MS2 predicts that orthorhombic osmium diboride has a G (polycrystalline average) of 186 GPa, an orientation-averaged Young's modulus of 472 GPa, an isotropic Poisson ratio ν of 0.266, an elastic stiffness constant C11 of 594 GPa, an elastic stiffness constant C12 of 187 GPa and an elastic stiffness constant C13 of 130 GPa. When it is measured, the Young's modulus is 410 GPa.
OFR2 gives B1 titanium carbide a G (polycrystalline average) of 189 GPa, an orientation-averaged Young's modulus of 458 GPa, an isotropic Poisson ratio ν of 0.211, an elastic stiffness constant C11 of 536 GPa, an elastic stiffness constant C12 of 128 GPa and an elastic stiffness constant C13 of 128 GPa. Experiment gives TiC (Fm-3m) a shear modulus of 182 GPa (cubic, 293 K, polycrystal average from single-crystal data), a Young's modulus of 451 GPa (fcc), a Poisson's ratio of 0.17 (sound velocity), a C11 of 513 GPa (halite, single crystal) and a C12 of 113 GPa.